{"formula": "NaHgOBr", "sg": "Pmma", "xc": "DFT (PBE)", "cell volume per atom [Å³/atom]": 25}
{"formula": "MnNbBr₆", "sg": "R3", "xc": "r2SCAN+U+rVV10", "cell volume per atom [Å³/atom]": 29}
{"formula": "Li₂NiO₃", "sg": "Immm", "xc": "DFT (r2SCAN)", "cell volume per atom [Å³/atom]": 8}
{"formula": "AgCu(SeO₃)₂", "sg": "P2₁/m", "xc": "DFT (r2SCAN)", "cell volume per atom [Å³/atom]": 13}
{"formula": "RbCrCl₃", "sg": "C2/c", "xc": "r2SCAN+rVV10", "cell volume per atom [Å³/atom]": 26}
{"formula": "Zr2NiGa3", "sg": "P63/mmc", "xc": "DFT (r2SCAN)", "cell volume per atom [Å³/atom]": 16}
{"formula": "RbMnZrF₆", "sg": "F4̄3m", "xc": "r2SCAN+U", "cell volume per atom [Å³/atom]": 17}
{"formula": "Fe₁₁Co₃Ir₂", "sg": "P4/mmm", "xc": "DFT (r2SCAN)", "cell volume per atom [Å³/atom]": 12}
{"formula": "NiPtCl₆", "sg": "R3̄", "xc": "DFT (PBE)", "cell volume per atom [Å³/atom]": 21}
{"formula": "AlHSe", "sg": "Pnma", "xc": "r2SCAN+rVV10", "cell volume per atom [Å³/atom]": 18}
{"formula": "HoOF", "sg": "R-3m", "xc": "r2SCAN+rVV10", "cell volume per atom [Å³/atom]": 13}
{"formula": "YCoGe", "sg": "Pnma", "xc": "DFT (r2SCAN)", "cell volume per atom [Å³/atom]": 18}
{"formula": "CuMn₂Cl₆", "sg": "C2/m", "xc": "DFT (PBE)", "cell volume per atom [Å³/atom]": 26}
{"formula": "Sr2MgTeO6", "sg": "P21/c", "xc": "DFT (PBE)", "cell volume per atom [Å³/atom]": 13}
{"formula": "antiperovskite Sc₃TlC", "xc": "DFT (r2SCAN)", "cell volume per atom [Å³/atom]": 19}
{"formula": "Cs₂NaBi₃", "sg": "P6₃/mmc", "xc": "DFT (PBE)", "cell volume per atom [Å³/atom]": 42}
{"formula": "Mn₂O₃", "sg": "R3̄", "xc": "DFT (r2SCAN)", "cell volume per atom [Å³/atom]": 10, "measured": "Mn2O3 (Ia-3): volume 10.45 Å³/atom (diffraction)"}
{"formula": "Y₂Ta₃Si₄", "sg": "P2₁/c", "xc": "DFT (PBE)", "cell volume per atom [Å³/atom]": 18}
{"formula": "Cu₃NbS₄", "sg": "I4̄2m", "xc": "r2SCAN+rVV10", "cell volume per atom [Å³/atom]": 19, "measured": "Cu3NbS4 (P-43m): volume 20.80 Å³/atom (294 K, diffraction)"}
{"formula": "AuHg₂I", "sg": "P6/mmm", "xc": "DFT (r2SCAN)", "cell volume per atom [Å³/atom]": 32}
{"formula": "Ag2Te", "sg": "P21/c", "xc": "DFT (PBE)", "cell volume per atom [Å³/atom]": 26, "measured": "volume 22.61 Å³/atom (diffraction)"}
{"formula": "NaBaIrH₆", "sg": "F4̄3m", "xc": "DFT (r2SCAN)", "cell volume per atom [Å³/atom]": 13}
{"formula": "MgFe2As2", "sg": "Pmma", "xc": "DFT (r2SCAN)", "cell volume per atom [Å³/atom]": 19}
{"formula": "Ag₃SO₄", "sg": "P3̄", "xc": "r2SCAN+D4", "cell volume per atom [Å³/atom]": 14}